According to GGA-PBE, rutile GeO2 (P42/mnm) (+3% biaxial strain in the (001) plane, other dimensions held) (remark: doubtful) has a mean electronic dielectric constant ε_∞ of 4.904 and a static refractive index n(0) averaged over directions of 2.214. Experiment gives unstrained GeO2 (P42/mnm) an electronic permittivity of 4.1 (in the basal plane). Experiment gives unstrained GeO2 (crystalline, 6-coordinated Ge, P42/mnm) a refractive index of 2.016 (at 589 nm, mean over crystal directions if anisotropic).